Computed values

Au1 Ca1 Li1 (space group Imm2), in the CaAuAg lattice / DFT-HSE06 / theoretical band-gap energy 0.00 eV; vs expt.: unstrained Au1 Ca1 Li1 (Pnma): band gap = 0 eV (metallic, no gap)
Ba3SrCl8 (space group Pm-3m) / revTPSS / theoretical band-gap energy 5.44 eV
C1 Ti6 (space group Cmmm) / MS-PBEl / theoretical band-gap energy 0.00 eV
Bi1 O4 Sb1 (space group I4_1/a) / DFT-HSE06 / theoretical band-gap energy 3.79 eV
rocksalt MgSe (space group Fm-3m), uniaxial strain ∥ [111]: -2.25% / DFT-HSE06 / theoretical band-gap energy 2.49 eV; vs expt.: unstrained MgSe (zinc blende, F-43m): band gap = 4.05 eV (300 K)
Ag1 Cu3 Ni1 (space group Imm2), under biaxial strain of +3% in the (001) plane / DFT-r2SCAN / theoretical band-gap energy 0.00 eV
Bi1 Ga1 In2 S6 (space group Cm) / TASK / theoretical band-gap energy 2.35 eV
Hf3 S4 Se2 (space group P31m) / HSE06+D3 / theoretical band-gap energy 1.62 eV
Ge3 S2 Se1 (space group Cmcm) / TASK / theoretical band-gap energy 0.75 eV
Ba1 Ni1 O3 (space group P6_3mc) / DFT-HSE06 / theoretical band-gap energy 3.22 eV
S2 Sn1 (space group R-3m) / DD-r²SCANH / theoretical band-gap energy 2.30 eV; vs expt.: S2 Sn1 (CdI2 type, P-3m1): band gap = 2.21 eV (single crystal, 300 K, indirect, allowed transitions, optical absorption)
Ga4 Hg1 Sb4 Te1 (space group R3m), uniaxial strain ∥ [11-20]: +2% / B3PW91 / theoretical band-gap energy 0.55 eV